crystal	symmetry	theory	cell volume per atom [A^3/atom]	observed
diamond cubic Si	Fd-3m	DFT-PBEsol	20.1	volume = 20.02 Å³/atom (diffraction)
Ge2 N4 Si1	No. 122	PET-OMAD-S+D3(BJ) (machine-learned potential)	10.6	-
Al4 As3 P1	No. 6	DFT-PBE	22.8	-
BiSeI	Pnma	PET-OMAD-S (machine-learned potential)	32.0	volume = 32.34 Å³/atom (293 K, diffraction)
Al1 Cu2 In1 O4	No. 164	PET-MAD-S 1.6 (machine-learned potential)	11.7	-
Ag1 Al3	No. 221	DFT-PBEsol	16.4	-
Al1 Co1	No. 12	PET-OMat-S (machine-learned potential)	12.0	-
HfTi2SiO8	C222	DFT-PBEsol	11.2	-
Cl1 I2 Na3	No. 15	SevenNet-0 (machine-learned potential)	30.8	-
rock-salt SrS	No. 225	PET-OMAD-S+D3(BJ) (machine-learned potential)	25.6	volume = 27.27 Å³/atom (diffraction)
PdPtS2	I4122	PET-OMat-S (machine-learned potential)	19.2	-
Hf1 O4 Sn1	No. 13	DFT-PBE	14.3	-
AlIn3P2As2	Fmm2	DFT-PBE	26.3	-
Cu1 Na1 Se1	No. 129	MACE-MPA-0 (machine-learned potential)	19.3	volume = 19.11 Å³/atom (diffraction)
Ge2 Pb8 Si1 Sn1	No. 139	SevenNet-l3i5 (machine-learned potential)	31.6	-
Br12 Cs4 Pb3 Sn1	No. 229	DFT-PBEsol	39.9	-